DFT results

r²SCAN+rVV10 predicts that BaBiO2Br in P4/nmm has an average volume per atom of 21.3 Å³/atom.
r2SCAN predicts that orthorhombic ThPtZn in Pnma has an average volume per atom of 20.8 Å³/atom.
r2SCAN predicts that hexagonal NbAlB$_4$ in P6/mmm has an average volume per atom of 8.8 Å³/atom.
r2SCAN predicts that triclinic Ag$_3$Mo$_2$O$_8$ in P$\bar{1}$ has an average volume per atom of 13.3 Å³/atom.
r2SCAN predicts that NdRh₂Sb₂ in P4/nmm has an average volume per atom of 21.4 Å³/atom.
r2SCAN predicts that tetragonal ThCo$_2$B$_2$C in I4/mmm has an average volume per atom of 11.2 Å³/atom.
r2SCAN predicts that cubic NiGaSi in F$\bar{4}$3m has an average volume per atom of 13.8 Å³/atom.
r2SCAN gives PuRh in Cmcm an average volume per atom of 21.3 Å³/atom.
r2SCAN gives cubic BiPtTe in P2$_1$3 an average volume per atom of 25.3 Å³/atom.
r²SCAN+rVV10 gives 1T-TaSe$_2$ in P$\bar{3}$m1 an average volume per atom of 22.1 Å³/atom. In the lab, TaSe2 (P63/mmc) shows a volume of 21.67 Å³/atom (diffraction).
r2SCAN gives orthorhombic AcPd$_2$Al in Cmcm an average volume per atom of 24.1 Å³/atom.
r2SCAN predicts that monoclinic Nb$_3$Ru$_2$CuSn$_3$ in Cc has an average volume per atom of 19.4 Å³/atom.
r2SCAN gives trigonal Cu$_2$Zn$_2$S$_3$ in P3m1 an average volume per atom of 17.9 Å³/atom.
r2SCAN predicts that tetragonal HfMo$_2$Ga$_4$ in I4/mmm has an average volume per atom of 15.9 Å³/atom.
PBE gives cubic Ba$_3$InN in Pm$\bar{3}$m an average volume per atom of 35.0 Å³/atom.
r2SCAN predicts that Y4Te3S4 in C2/m has an average volume per atom of 27.9 Å³/atom.